Calculated properties

- 3R-MoS2 (R3m), sheet, 3 layers: DFT-LDA (remark: doubtful) ionization energy 5.54 eV; vs measured: MoS2 (2H monolayer, P63/mmc): ionisation energy = 6.02 eV (monolayer, UPS)
- (11-20) GeSiCSn surface (R3m, no. 160), 7.5 Å thick layer: DFT (PBEsol) (remark: doubtful: it includes the strain energy of another functional's geometry) surface energy 1.18 J/m2
- Zr4GeSb7 (Pm), neutral Sb vacancy (site 7 of 7), 24-atom cell: DFT (PBEsol) D(E) averaged from about 0.4 eV below to about 0.4 eV above EF 0.391 states/eV per atom
- (11-20) RhCo surface (R-3m, no. 166), 7.8 Å thick layer: PET-OMat-S (machine-learned potential) surface energy 2.26 J/m2
- SiC (P-6m2), Ga substituting for Si (site 1 of 2), 1 in 18: DFT-LDA (remark: doubtful) cell spin magnetic moment 0.015 Bohr magnetons, highest spin moment of any atom 0.001 Bohr magnetons
- Fe5Rh4Co (P4/m, no. 83): DFT (PBE) (remark: doubtful: the average over energy may be far from the value at the Fermi level itself, and can even change the other way) D(E) averaged from about 0.4 eV below to about 0.4 eV above EF 0.938 states/eV per atom, near-EF spin polarization -59.49 %
- Pd, iridium on a lattice site, 1 in every 27 substituted: DFT (PBEsol) substitutional energy 0.49 eV
- C15 ZrCo2 (Fd-3m, no. 227), niobium dopant on a zirconium site, doped with 12.5% niobium: DFT (r2SCAN) D(E) averaged from about 0.4 eV below to about 0.4 eV above EF 1.216 states/eV per atom
- (10-10) MoAl5 surface (P6322, no. 182), 8.5 Å thick layer: PET-OMat-S (machine-learned potential) surface energy 1.91 J/m2
- HfSnS2Se2 (P3m1, no. 156), neutral sulfur vacancy (next to 3 Hf), 24-atom supercell: DFT-LDA (remark: doubtful: the moment doesn't fit the electron count, so bands are partly filled on this k-mesh) cell spin magnetic moment 1.021 Bohr magnetons, highest spin moment of any atom 0.110 Bohr magnetons
- (1 0 0) Ga5P4Sb surface (I-4m2, no. 119), 3.9 Å thick layer: DFT (PBEsol) mean nearest-neighbour (NN) spacing 2.312 Å, distance between the top and bottom atomic planes of the slab 7.361 Å, minimum nearest-neighbour distance 2.275 Å
- (1 1 0) rock-salt LiCl surface, 7.2 Å thick layer: PBE+D3 (remark: doubtful: it includes the strain energy of another functional's geometry) surface energy 0.53 J/m2
- (0 1 0) Cu3Al surface (P21/m, no. 11), 5.4 Å thick layer: PBE+D3 work function 4.17 eV
- In6Se3Te2S (Cm, no. 8), sheet, 1-layer-thick film: r2SCAN+D4 cleavage energy Ecl 0.20 J/m2
- BeNi3Al2 (Cmmm): DFT (PBE) volume per atom 11.1 Å³ per atom
- GaAl, (10-10) film, about 8 Å thick ({211} on the underlying cubic axes), with Sn for the outermost Al: DFT (PBEsol) mean nearest-neighbour (NN) spacing 2.764 Å, vertical height h between the lowest and highest atoms 7.536 Å, shortest interatomic distance between a substituted site and the remainder of the film 2.889 Å